| compound | symmetry | case | functional | remark | result | experiment |
|---|---|---|---|---|---|---|
| TiSn<sub>2</sub>S<sub>6</sub> | P-31m | on the lattice of HfSn2S6 | rev-vdW-DF2 | - | electronic density of states near the Fermi level (within about 0.2 eV) 0.170 states/eV per atom | - |
| C<sub>18</sub>H<sub>14</sub>O<sub>2</sub>S<sub>2</sub> | P-1 | - | HSE06+D3(BJ) | doubtful | hole effective mass (harmonic mean over directions) 1.520 m₀ | - |
| Co<sub>4</sub>NiSi<sub>5</sub> | P4/m | - | HISS | - | computed E<sub>gap</sub> 0.0 eV | - |
| LiNbO3-type ZnSnO<sub>3</sub> | - | +1.5% biaxial strain in the (11-20) plane, other dimensions held | HSE | - | average electron effective mass 0.22 m₀ | - |
| In<sub>4</sub>GaAs<sub>3</sub>Bi<sub>2</sub> | Imm2 | on the lattice of In4GaAs3Sb2 | r²SCAN | - | computed E<sub>gap</sub> 0.0 eV | - |
| AlSe<sub>2</sub> | P1 | on the lattice of GaSe2 | DD-r²SCANH | - | computed smallest direct gap 2.355 eV | - |
| Ba<sub>3</sub>Y<sub>4</sub>O<sub>9</sub> | R3 | -1.2% biaxial strain in the (0001) plane | HSE | - | computed E<sub>gap</sub> 5.0 eV | unstrained Ba3Y4O9 (R3): band gap 5.59 eV (powder, diffuse reflectance) |
| AgInTe<sub>2</sub> | Amm2 | - | r²SCAN | - | mass per unit volume 5.788 g/cc; mean nearest-neighbour (NN) spacing 2.777 Å; lattice constant a 9.219 Å; unit-cell parameter b 9.177 Å; length of lattice vector c 12.96 Å; average In-site bond length (4 nearest neighbors) 2.860 Å | AgInTe2 (chalcopyrite, I-42d): density 6.08 g/cm³ |